DFT results

- SrTe<sub>2</sub> (#205): r2SCAN+U+rVV10 average volume per atom 40 A^3/atom
- NaAlS<sub>2</sub> (#122): r2SCAN+rVV10 average volume per atom 22 A^3/atom
- AsTe<sub>5</sub> (#65): r2SCAN+rVV10 average volume per atom 30 A^3/atom
- Y<sub>3</sub>Ge (#62), no spin: r2SCAN meta-GGA average volume per atom 28 A^3/atom
- Y2CuO4 (Cmce): r2SCAN+U average volume per atom 13 A^3/atom
- Ca<sub>3</sub>Si<sub>8</sub>P<sub>14</sub> (#14): r2SCAN meta-GGA average volume per atom 21 A^3/atom
- lithium calcium borate (#61): r2SCAN meta-GGA average volume per atom 10 A^3/atom [experimental value: volume 10.30 Å³/atom (diffraction)]
- TbFeGe2 (P21/m): r2SCAN meta-GGA average volume per atom 18 A^3/atom
- Cs<sub>2</sub>AsTe<sub>3</sub> (#14): HSE06 hybrid DFT average volume per atom 45 A^3/atom
- ordered CdPbSb<sub>1.5</sub>P<sub>0.5</sub> (#5): r2SCAN+rVV10 average volume per atom 33 A^3/atom
- CdAl4As4S (I-4): r2SCAN meta-GGA average volume per atom 23 A^3/atom
- Heusler Pd2MnGe (Fm-3m): r2SCAN meta-GGA average volume per atom 15 A^3/atom